Calculated properties

Formula  Symmetry  Case  Method  Remark  Theoretical band gap [eV]  experimental value
Sr<sub>2</sub>ZnO<sub>2</sub>Cl<sub>2</sub>  C2/m  -  HSE  -  5.43  Sr2ZnO2Cl2 (I4/mmm): band gap 3.66 eV (powder, 295 K, diffuse reflectance)
CdTiO3  Pnma  +1.6% uniaxial strain along [001], other dimensions held  evGW0@r²SCAN  -  3.79  unstrained CdTiO3 (Pnma): band gap 2.8 eV (powder, diffuse reflectance)
Rb<sub>2</sub>CuAuI<sub>6</sub>  I4/mmm  -  HSE  doubtful: two programs disagree under PBEsol  1.45  -
KBaTeF  P4/nmm  -  RS-DDH  -  3.54  -
ordered HgS<sub>0.2</sub>Te<sub>0.8</sub>  Imm2  (010)-plane biaxial strain: +3%  HSE  -  0.00  -
Sr<sub>2</sub>PtNiO<sub>6</sub>  R-3  (11-20)-plane biaxial strain: -1.5%  HSE  -  0.55  -
Na<sub>2</sub>ZnSiS<sub>4</sub>  Pc  in the Ag<sub>2</sub>ZnSiS<sub>4</sub> lattice  r²SCAN  -  4.18  -
ordered GeS<sub>0.25</sub>Se<sub>0.75</sub>  Pm  under uniaxial strain of -2% in the [010] direction  GW (G0W0@PBE)  -  1.12  GeS0.25Se0.75 (alloy, Pnma): band gap 1.27 eV (nanostructure, diffuse reflectance)
MgHfSi<sub>2</sub>O<sub>7</sub>  C2  -  r²SCAN  -  5.58  -
C<sub>4</sub>H<sub>12</sub>F<sub>4</sub>O<sub>2</sub>S<sub>2</sub>Sn<sub>2</sub>  P-1  -  LDA  -  3.94  -
ZrPd<sub>3</sub>Si<sub>5</sub>  Imm2  -  GGA-PBEsol  -  0.00  -
Hf<sub>2</sub>VPb  P4/mmm  -  TASK  -  0.00  -
Ag<sub>2</sub>InAsS<sub>4</sub>  C2  -  HSE  doubtful: the cells may differ in a second way, such as a distortion that only some of them made, so their differences needn't come from the stated change  1.83  -
TlFeSe<sub>2</sub>  C2/m  uniaxial [010] strain of -3%, laterally clamped  HSE03  not the ground state; doubtful  0.00  unstrained TlFeSe2 (C2/m): band gap 0.68 eV (electrical conductivity vs temperature)
FeRh<sub>4</sub>AuGa<sub>2</sub>  P4/mmm  -  LDA  -  0.00  -
TaNbSi2P2  Pm  -  HSE  -  0.00  -
ordered Ge<sub>0.5</sub>Sn<sub>0.5</sub>O<sub>2</sub>  C2  -  HSE06@PBE  -  4.36  -
Li<sub>2</sub>GeTe<sub>3</sub>  Imm2  -  HSE  -  0.62  -
TiNi<sub>5</sub>  Cmmm  (001)-plane biaxial strain: -1.5%  r²SCAN  -  0.00  -
Be5Fe  F-43m  -  HSE  -  0.00  -
Ta<sub>6</sub>W<sub>5</sub>Nb  Immm  (001)-plane biaxial strain: -0.5%  GGA-PBEsol  -  0.00  -
CdAuF5  P-1  on the lattice of CaAuF5  HSE  -  4.12  -
RuCu3Al5  I-4m2  -  GGA-PBEsol  -  0.00  -
germanium monoselenide (GeSe)  P6<sub>3</sub>/mmc  0.5 GPa  vdW-DF-cx  -  0.00  GeSe (orthorhombic, Pnma) at ambient pressure: band gap 1.16 eV